Computed values

With r2SCAN+D4, we obtain for the (0001) facet of rhombohedral Sb2Te3 an ionization energy of 5.1 eV. With r2SCAN+rVV10, we obtain for 1T-PtS2 [P-3m1] a net magnetic moment of 0.0 μB/atom. With r²SCAN, we obtain for TlNbB2O6 [Pna21] a volume of 14 Å³/atom. Experiment gives it a volume of 13.69 Å³/atom (diffraction). With r²SCAN, we obtain for BRh6Sn4 [P63/mmc, hexagonal] a mean ε2 of the transitions between bands from 800 to 2500 nm of 33.4, a mean absorption of a small sphere in water from 700 to 1350 nm of 3.1 μm² per μm³ and a mean absorption of a small sphere in water from 400 to 700 nm of 16.3 μm² per μm³. With HSE06, with r2SCAN's spin-orbit correction, we obtain for AsGeSe [Pnna, orthorhombic] a calculated band gap in the photodiode of 1.94 eV. With r²SCAN, we obtain for the (10-12) facet of C2Cr3Ga [P63/mmc, hexagonal] a surface energy of 1.8 J/m2. With r2SCAN+rVV10, we obtain for In4SnTe7 [Pc, monoclinic] a density of 5.31 g/cm³, an energy above competing phases of 25 meV/atom and a cohesive energy of 3.00 eV/atom. Calculations on BiPt2Sn [P-6m2, hexagonal] with r²SCAN yield a density of 13.78 g/cm³, an energy above competing phases of 26 meV/atom, a cohesive energy of 4.62 eV/atom and a states at Fermi level of 0.36 per eV per atom. With r²SCAN, we obtain for the (11-1) facet of Cl6K3Tb [P21/c, monoclinic] a surface energy of 0.2 J/m2. With r²SCAN, we obtain for SbSc3Te2 [Immm, orthorhombic] a density of 5.55 g/cm³, an energy above competing phases of 42 meV/atom, a cohesive energy of 4.44 eV/atom and a states at Fermi level of 0.64 per eV per atom. With r2SCAN+rVV10, we obtain for Dy5Sb2 [Cmcm] (remark: 4f moments left out) a net magnetic moment of 0.0 μB/atom. Calculations on CuGa2LiTe4 [I-4, tetragonal] with HSE yield a calculated least direct gap of 1.81 eV, a density of 5.22 g/cm³ and an energy above competing phases of 6 meV/atom. Calculations on Sc4Mg3Zn [P4/mmm] (gap: HSE06, wavelength: 365, period: 100, width: 30, height: 150) with Meep, on PBEsol yield a wire-grid extinction ratio at 365 nm of 15.1 dB and a wire-grid transmittance at 365 nm of 60 %. Calculations on AgScSe2 [P212121, orthorhombic] with r2SCANh yield a formation energy of -1.3 eV/atom. Calculations on ordered Mg0.5Cd0.5Te [P-4m2, tetragonal] with HSE yield a calculated least direct gap of 2.29 eV, a calculated band gap with spin-orbit coupling of 2.00 eV, a density of 4.70 g/cm³ and an energy above competing phases of 3 meV/atom. With r²SCAN, we obtain for O17P6Sr2 [P21, monoclinic] a static dielectric constant of 6.